Simulation summary

WCu2Pt (P4/mmm) was studied in r2SCAN, where its single-crystal elastic constant C13 equals 198.3 GPa, its single-crystal elastic constant C33 equals 204.3 GPa, its single-crystal elastic constant C44 equals 39.61 GPa, its orientationally averaged unscreened plasma frequency equals 5.467 eV, its Drude plasma frequency for light polarized in the basal plane equals 6.234 eV and its c-axis Drude plasma frequency equals 3.458 eV.

SrMg2Sb2 (P-3m1) (+1% biaxial strain in the (0001) plane) was studied in HSE06@PBE, where its calculated band-gap energy equals 1.38 eV.

Within LDA, SrBi3 (Pm-3m, no. 221) is found to have a V/N of 30.1 Å³ per atom.

Within vdW-DF-cx, Cd4SeS3 (Cm, no. 8) (remark: doubtful: it includes the strain energy of another functional's geometry) is found to have an excess enthalpy over a mechanical mixture of P63mc CdSe and P63mc CdS of 4.828 meV per atom.

Within PET-OMAD-S (machine-learned potential), Sn3PbSe4 (Pm-3m, no. 221) is found to have a compression modulus of 49 GPa.

dolomite-type MgB2SnO6 was studied in PBEsol (remark: without LO-TO splitting), where its highest-frequency Γ mode without LO–TO splitting equals 1229 cm-1.

Within LDA, Cs2NaInF6 (Fm-3m) is found to have a calculated direct band gap of 5.786 eV.

Na3As-type Na3Sb was studied in r2SCAN, where its V/N equals 29.0 Å³ per atom. Measurements on it find a volume of 29.48 Å³/atom (diffraction).

NiRuAl2 (Fm-3m, no. 225) was studied in PBE, where its near-Fermi-level density of states (DOS, window half-width ≈ 0.4 eV) equals 0.379 states/eV per atom, its polycrystalline shear modulus in the Voigt-Reuss-Hill approximation equals 84.96 GPa, its polycrystalline Young's modulus (Hill) equals 220.4 GPa, its maximum phonon frequency at Γ (simulation cell) equals 333.1 cm-1, its ν_VRH equals 0.297 and its isotropic aggregate VP equals 6.522 km/s.

Within Stillinger-Weber (force field), zinc-blende ZnS (F-43m, no. 216) ((001) plane strained biaxially by +0.8%) is found to have a V/N of 19.9 Å³ per atom. As measured, unstrained ZnS (F-43m) has a volume of 19.84 Å³/atom (diffraction).

InAl2P2As (I-4m2) was studied in SCAN, where its E_form equals -0.55 eV atom⁻¹.

Within r²SCAN+D3(BJ), B2NP (Cm, no. 8) (uniaxial strain ∥ [010]: +0.75%) is found to have a longest N–neighbour distance in the first coordination sphere of 1.547 angstrom and a mean lateral strain ε_lat of -0.103 %.